Li2HfCl6 [P-31m] by r²SCAN+D3(BJ) (remark: without LO-TO splitting) → highest zone-center phonon 333 cm-1
trigonal KAgSnCl6 (potassium silver tin chloride) [P312] by PBEsol (remark: without LO-TO splitting) → highest zone-center phonon 288 cm-1
trigonal Cs2BaMnBr6 (cesium barium manganese bromide) [P-3m1] by PBEsol (remark: without LO-TO splitting) → highest zone-center phonon 179 cm-1
orthorhombic Ir-Rh-Al compound Ir2RhAl3 [Cmmm] by optB88-vdW (remark: without LO-TO splitting) → highest zone-center phonon 346 cm-1
tetragonal Mg2CuInS4 (magnesium copper indium sulfide) [I-42m] by PBEsol (remark: without LO-TO splitting) → highest zone-center phonon 352 cm-1
tetragonal LaRhP (lanthanum rhodium phosphide) [I41md], -2.4% [110] uniaxial strain, lateral dimensions fixed by HSE06 (remark: without LO-TO splitting) → highest zone-center phonon 340 cm-1
tetragonal YHf2TaO8 (yttrium hafnium tantalum oxide) [I-4m2], same cell size and shape as YGe2TaO8 by PBEsol (remark: without LO-TO splitting) → highest zone-center phonon 1057 cm-1
orthorhombic InS (indium sulfide) [Pnnm], +0.5% biaxial strain parallel to (100) by r2SCAN (remark: without LO-TO splitting) → highest zone-center phonon 336 cm-1 [measured: unstrained InS (Pnnm): highest zone-centre phonon 317.6 cm⁻¹ (single crystal, 300 K, Raman scattering)]
tetragonal AgCuZnSnTe4 [I-4] by PET-MAD-S 1.6 (machine-learned potential) (remark: without LO-TO splitting) → highest zone-center phonon 187 cm-1
monoclinic WO3 [P21/c], +1% uniaxial deformation along [010] by r2SCAN (remark: doubtful: the cell isn't fully relaxed; without LO-TO splitting) → highest zone-center phonon 1075 cm-1
trigonal ordered SnS1.5Te0.5 [P-3m1] by SevenNet-0+D3(BJ) (machine-learned potential) (remark: without LO-TO splitting) → highest zone-center phonon 265 cm-1
tetragonal CaZn4Se5 (calcium zinc selenide) [I-4m2] by PET-MAD-S 1.6 (machine-learned potential) (remark: without LO-TO splitting) → highest zone-center phonon 291 cm-1
MoC [Cmcm] by HSE06 (remark: without LO-TO splitting) → highest zone-center phonon 564 cm-1
cubic Fe-In compound FeIn [Pm-3m] by r2SCAN (remark: doubtful; without LO-TO splitting) → highest zone-center phonon 179 cm-1
trigonal HfMo3C2N2 [P3m1] by MACE-MPA-0 (machine-learned potential) (remark: without LO-TO splitting) → highest zone-center phonon 576 cm-1
tetragonal Cs2GeCl5I [I4mm], +1.5% biaxial strain parallel to (110) by r2SCAN (remark: without LO-TO splitting) → highest zone-center phonon 297 cm-1